Task: estimate the MACE-MPA-0 (machine-learned potential) result for ZrTi$_{4}$N$_{5}$ (I4/m) (-3% strain applied along the [100] axis).
Answer: total energy per atom referenced to zero strain 12.40 meV atom⁻¹ and σ (uniaxial, tension positive) -13.40 GPa

Q: What does PBEsol give for Ga$_{3}$P$_{2}$As (Imm2)?
A: The V/N is 21 Å³/atom.

Q: What does vdW-DF give for AgBiNH (R3m)?
A: The harmonic average of the effective mass of holes over crystal directions is 0.598 m₀.

Task: estimate the PET-OMat-S (machine-learned potential) result for Al$_{5}$Sb$_{3}$Bi$_{2}$ (R3m).
Answer: G$_{Hill}$ 25.75 GPa, Hill-averaged Young's modulus 64.58 GPa, second-order elastic constant C$_{11}$ 82.47 GPa, second-order elastic constant C$_{12}$ 27.05 GPa, second-order elastic constant C$_{13}$ 21.23 GPa and second-order elastic constant C$_{33}$ 89.72 GPa

Q: What does r2SCAN give for EuSnNP (P3m1)?
A: The D(E) averaged from about 0.2 eV below to about 0.2 eV above E$_{F}$ is 0.799 states/eV per atom, the average electron speed at the Fermi level is 1.731 10⁵ m/s and the largest local spin magnetic moment μ$_{spin}$ is 6.320 Bohr magnetons.

Q: What does GW (G0W0 from PBE) give for zinc-blende SiSn?
A: The calculated lowest direct band-gap energy E$_{dir}$ is 0.935 eV.

Q: What does Tersoff (force field) give for Ge$_{3}$Si (P$\bar{6}$m2) (-1% strain applied along the [0001] axis)?
A: The total energy per atom referenced to zero strain is 1.081 meV atom⁻¹ and the σ (uniaxial, tension positive) is -1.597 GPa.

Task: estimate the AM05 result for h-MgO (P63/mmc) (+0.75% uniaxial strain along [0001]).
Answer: total energy per atom referenced to zero strain 0.437 meV atom⁻¹ and σ (uniaxial, tension positive) 1.582 GPa

Q: What does HSE06@PBE give for Ge6SSe2Te3 (C2/m)?
A: The calculated electronic band gap is 0.4 eV.

Task: estimate the LDA result for ZnSnO$_{2}$ (P4mm).
Answer: calculated electronic band gap 1.4 eV

Task: estimate the r2SCAN result for SnSiO$_{4}$ (Pc) (+2% strain applied along the [010] axis).
Answer: electron band mass 0.57 m₀

Q: What does rev-vdW-DF2 give for MoSnS2Se2 (P3m1)?
A: The mass per unit volume is 5.643 g/cm^3, the average nearest-neighbor distance is 2.567 Å, the cell parameter a is 3.445 Å, the length of lattice vector c is 12.50 Å and the average of the 6 shortest interatomic distances from the Mo site is 2.526 Å.

Q: What does PBEsol give for VCrSi$_{2}$ (P2$_{1}$)?
A: The average of the 13 shortest interatomic distances from the V site is 2.644 Å.

Q: What does PBEsol give for Ga$_{2}$Al$_{2}$SbPAs$_{2}$ (Aem2) (-4.5% equibiaxial strain in (010), other strain components zero)?
A: The harmonic average of the effective mass of holes over crystal directions is 0.182 m₀, the total energy per atom referenced to zero strain is 55.73 meV atom⁻¹ and the mean in-plane normal stress in the tension-positive convention is -9.107 GPa.

When WS2 (P63/mmc) is measured, the volume is 17.68 Å³/atom (diffraction).
Q: What does PBE+D3(BJ) give for tungsten disulfide (P6$_{3}$/mmc)?
A: The V/N is 17 Å³/atom.

In experiments on InSe (R3m), a = 4.015 Å (rhombohedral) and the density is 5.59 g/cm³ (rhombohedral).
Q: What does PBE+D3(BJ) give for gamma-InSe (R3m)?
A: The cell parameter a is 4.037 Å, the length of lattice vector c is 24.91 Å, the mass per unit volume is 5.492 g/cm^3, the average nearest-neighbor distance is 2.661 Å, the minimum distance from Se to its nearest neighbors is 2.660 Å and the distance from Se to its farthest first-shell neighbor is 2.661 Å.

Task: estimate the LAK result for PbSi$_{5}$Ge$_{6}$ (Cm).
Answer: harmonic average of the effective mass of holes over crystal directions 0.140 m₀

Q: What does MACE-MPA-0 (machine-learned potential) give for CoNiCu (I4mm)?
A: The second-order elastic constant C$_{44}$ is 108.9 GPa, the Poisson's ratio (Voigt–Reuss–Hill average) is 0.302, the isotropic aggregate V$_{P}$ is 5.579 km/s, the shear sound speed (polycrystalline) is 2.973 km/s and the elastic-constant Debye temperature T$_{D}$ is 440.6 K.

Experiment gives AlAs (F-43m) an electron mass of 0.34 m_e (300 K, density-of-states, per valley).
Task: estimate the PBE result for zinc-blende aluminum arsenide.
Answer: electron band mass 0.33 m₀

Q: What does r2SCAN give for a 2D form of MoW$_{3}$Se$_{8}$?
A: The cell parameter a is 6.636 Å, the average nearest-neighbor distance is 2.534 Å, the height difference Δz between the highest and lowest atoms is 3.322 Å, the minimum distance from Se to its nearest neighbors is 2.533 Å and the distance from Se to its farthest first-shell neighbor is 2.538 Å.

Q: What does PBE give for Zr3Ti4N7 (Immm)?
A: The cell parameter a is 3.114 Å, the lattice constant b is 4.430 Å, the length of lattice vector c is 21.85 Å, the mass per unit volume is 6.207 g/cm^3, the average nearest-neighbor distance is 2.158 Å and the minimum distance from Ti to its nearest neighbors is 2.114 Å.

Task: estimate the r2SCAN result for SnGe$_{2}$O$_{3}$ (P4/mmm).
Answer: mass per unit volume 6.326 g/cm^3, average nearest-neighbor distance 2.142 Å, cell parameter a 3.014 Å, length of lattice vector c 18.03 Å and average of the 6 shortest interatomic distances from the O site 2.407 Å

In the lab, PdFe3 (Pm-3m) shows a volume of 13.91 Å³/atom (diffraction).
Q: What does MACE-MPA-0 (machine-learned potential) give for PdFe$_{3}$ (C2/m) (remark: not the ground state)?
A: The V/N is 13 Å³/atom.

Q: What does PBE give for Ta$_{3}$Co$_{3}$Ge$_{2}$Si (P2$_{1}$/m)?
A: The largest local spin magnetic moment μ$_{spin}$ is 0.000 Bohr magnetons.